{"compound": "monoclinic HfN4NbTi2", "space_group": "No. 10", "method": "PET-MAD-S 1.6 (machine-learned potential)", "remark": "without LO-TO splitting", "highest Γ-point phonon frequency [cm⁻¹]": 565}
{"compound": "trigonal cadmium metaarsenate (CdAs2O6)", "space_group": "No. 162", "method": "DFT (LDA)", "theoretical band-gap energy [eV]": 1.7}
{"compound": "monoclinic AlN4Sc3", "space_group": "No. 12", "method": "PBE0", "theoretical band-gap energy [eV]": 2.0}
{"compound": "δ-MoN", "space_group": "P63mc", "method": "DFT-r2SCAN", "remark": "doubtful: the average over energy may be far from the value at the Fermi level itself, and can even change the other way", "density of states N(E) averaged over approximately EF ± 0.4 eV [states/eV per atom]": 0.365}
{"compound": "orthorhombic Mo3Se8W", "space_group": "No. 25", "system": "-0.75% (010) biaxial strain", "method": "r²SCAN+rVV10", "a-axis lattice constant [Å]": 3.285, "lattice parameter b [Å]": 13.16, "c-axis lattice parameter [Å]": 5.692, "ρ_calc [g/cc]": 7.447, "average distance from each atom to its closest neighbor [Å]": 2.526, "minimum distance from W to its nearest neighbors [Å]": 2.524}
{"compound": "Sn3Si5", "space_group": "Pm", "method": "SevenNet-l3i5 (machine-learned potential)", "Debye temperature ΘD from the average sound velocity [K]": 296.8}
{"compound": "trigonal GaO3Sc", "space_group": "No. 156", "method": "PBE+D3(BJ)", "elastic stiffness coefficient c33 [GPa]": 68.60, "elastic stiffness coefficient c44 [GPa]": 38.11, "isotropic Poisson ratio (VRH)": 0.259}
{"compound": "rhombohedral CGeSi3", "space_group": "No. 160", "system": "+3.6% biaxial strain parallel to (0001), zero out-of-plane strain", "method": "GFN1-xTB (tight binding)", "density of states N(E) averaged over approximately EF ± 0.2 eV [states/eV per atom]": 0.083, "ΔE vs. the undeformed cell [meV per atom]": 30.06, "mean in-plane stress σ∥ (positive = tensile) [GPa]": 7.403}
{"compound": "tetragonal NiSi2Ti", "space_group": "No. 123", "system": "-1.5% (001) biaxial strain", "method": "DFT-PBEsol", "εzz (z normal to the (001) plane) [%]": 1.279}
{"compound": "orthorhombic MgO2Sn", "space_group": "No. 74", "method": "DFT (LDA)", "directionally averaged hole effective mass (harmonic mean) [mₑ]": 0.498}
{"compound": "CuAu-I ordered As2GaIn", "system": "-1.5% (001) biaxial strain", "method": "DFT-HSE06", "theoretical band-gap energy [eV]": 0.4, "measured": "Ga0.5In0.5As (alloy): band gap = 0.8 eV (polycrystal, 100 K, direct, n = 5e16 to 2.5e18 cm-3, photoconductivity)"}
{"compound": "cadmium iodide (CdI2)", "system": "freestanding sheet", "method": "DFT-r2SCAN", "EA [eV]": 3.8}
{"compound": "rhombohedral Al2CoCu", "space_group": "No. 160", "method": "AM05", "net spin moment [μB/atom]": 0.2}
{"compound": "SSeW", "system": "freestanding sheet, strained +0.75% along both in-plane axes", "method": "DFT-HSE06", "remark": "doubtful", "EA [eV]": 4.0}
{"compound": "trigonal Ag2Al3Co", "space_group": "No. 156", "system": "ferromagnetically ordered", "method": "DFT-PBEsol", "volume per atom [Å^3/atom]": 15}
{"compound": "tetragonal MoO6Sr2Ti", "space_group": "No. 87", "method": "vdW-DF2", "volume per atom [Å^3/atom]": 13}
{"compound": "rhombohedral molybdenum disulphide", "system": "-1% axial strain in the [0001] direction", "method": "GFN1-xTB (tight binding)", "remark": "doubtful: it relaxed to a cell whose proportions differ from the given one's by over 8%", "volume per atom [Å^3/atom]": 18, "measured": "unstrained MoS2 (R3m): volume = 17.73 Å³/atom (diffraction)"}
{"compound": "monoclinic BCuSe2", "space_group": "No. 8", "system": "at a pressure of 5 GPa", "method": "PET-OMat-S (machine-learned potential)", "volume per atom [Å^3/atom]": 17}
{"compound": "monoclinic Al4As2PSb", "space_group": "No. 8", "method": "DFT-PBE", "remark": "without LO-TO splitting", "highest Γ-point phonon frequency [cm⁻¹]": 400}
{"compound": "cesium selenide (Cs2Se)", "system": "freestanding sheet", "method": "DFT-PBEsol", "EA [eV]": 1.0}
{"compound": "SiGe", "space_group": "Imm2", "system": "-0.75% biaxial strain in the (100) plane", "method": "PET-OMAD-S (machine-learned potential)", "volume per atom [Å^3/atom]": 21}
{"compound": "cubic zirconium dioxide", "space_group": "No. 225", "method": "DFT (LDA)", "theoretical band-gap energy [eV]": 3.3, "measured": "band gap = 5.8 eV (cubic fluorite, indirect)"}
{"compound": "MnFe2PdNi8", "space_group": "P4mm", "method": "DFT-r2SCAN", "net spin moment [μB/atom]": 1.3}
{"compound": "rhombohedral AsGeMgP", "space_group": "No. 160", "method": "vdW-DF-cx", "remark": "doubtful: it includes the strain energy of another functional's geometry", "E_f [eV per atom]": -0.1}